First-principles data

HSE06 hybrid DFT predicts that Ba1 Se3 Sr3 Te1 (Immm) has a volume of 34 Å³ per atom. PET-MAD-S 1.6 (machine-learned potential) gives Al1 N2 Sc1 (P4/nmm) a volume of 10 Å³ per atom. DFT (PBEsol) predicts that N3 Si1 Sr3 (R-3) has a volume of 18 Å³ per atom. r2SCAN+rVV10 gives Fe2 Mn1 Ni2 Pd1 (P4/mmm) a volume of 12 Å³ per atom. HSE06 hybrid DFT gives Au2 Bi1 Na1 Rb3 Sb1 (Pm) a volume of 36 Å³ per atom. DFT (PBEsol) gives C2 Ga1 Ge1 Ta4 (Amm2) a volume of 14 Å³ per atom. r2SCAN+rVV10 predicts that Al3 Ga2 Li3 Pd1 (P-62m) has a volume of 15 Å³ per atom. EAM (force field) predicts that Au13 Cu2 (P-1) has a volume of 16 Å³ per atom. rVV10 predicts that Bi1 C1 O3 (R-3m) has a volume of 14 Å³ per atom. DFT (PBEsol) gives Pd2Ni3 (R-3m) a volume of 12 Å³ per atom. PET-OMAD-S+D3(BJ) (machine-learned potential) predicts that Bi1 Ca1 Mg2 P1 (P3m1) has a volume of 24 Å³ per atom. DFT-LDA gives vacancy-ordered double perovskite Rb2SnBr6 (Fm-3m) a volume of 31 Å³ per atom. r2SCAN meta-GGA predicts that Mo3 Ta5 (C2/m) has a volume of 17 Å³ per atom. MACE-MPA-0 (machine-learned potential) gives Ba2 Ir2 O1 S3 (Pm) a volume of 23 Å³ per atom. r2SCAN meta-GGA predicts that Pd1 V1 (Pnma) has a volume of 14 Å³ per atom. SG4 predicts that Al6 Co2 Cu3 Ni1 (Pm) has a volume of 12 Å³ per atom. DFT (PBEsol) gives Pd4 Sc2 Zn3 (C2/m) a volume of 15 Å³ per atom. PET-OMAD-S (machine-learned potential) gives Al3 As3 In1 Sb1 (R3m) a volume of 26 Å³ per atom. DFT (PBEsol) gives neptunium (Np) (P4/nmm) a volume of 18 Å³ per atom. In the lab, Np (Pnma) shows a volume of 19.22 Å³/atom (diffraction). PET-MAD-S 1.6 (machine-learned potential) predicts that Cu4 Hf1 Zn4 (I4/mmm) (remark: doubtful: it relaxed to a cell whose proportions differ from the given one's by over 8%) has a volume of 14 Å³ per atom. DFT (PBEsol) predicts that MgPb7S8 (C2/m) has a volume of 25 Å³ per atom. r2SCAN meta-GGA predicts that Ca5 Li1 (P-1) has a volume of 40 Å³ per atom. r2SCAN meta-GGA gives Ir1 Pt2 Rh1 Sc2 Zn2 (P-4m2) a volume of 15 Å³ per atom. HSE06 hybrid DFT predicts that Al1 Ga1 Ru8 Ta1 Zr5 (P2/m) has a volume of 16 Å³ per atom. SevenNet-l3i5 (machine-learned potential) predicts that AgCu5 (Cmmm) has a volume of 13 Å³ per atom. PET-OMat-S (machine-learned potential) gives Fe2 Ni1 Pd2 Pt5 (P1) a volume of 15 Å³ per atom. r2SCAN meta-GGA predicts that Se1 Te1 Zn2 (I-42d) has a volume of 25 Å³ per atom. MACE-MPA-0 (machine-learned potential) predicts that Cd1 Ni4 Y1 (F-43m) has a volume of 15 Å³ per atom. PET-MAD-S 1.6 (machine-learned potential) predicts that boron phosphide (BP) (P4_2/mnm) has a volume of 12 Å³ per atom. When BP (F-43m) is measured, the volume is 11.77 Å³/atom (diffraction). DFT (PBEsol) gives Sc2IrNi2Pt (C2/m) a volume of 15 Å³ per atom. HSE06 hybrid DFT gives KScTe4 (P4/nbm) a volume of 32 Å³ per atom. HSE06+D3(BJ) predicts that As1 P1 S1 Te2 (C2/m) has a volume of 23 Å³ per atom.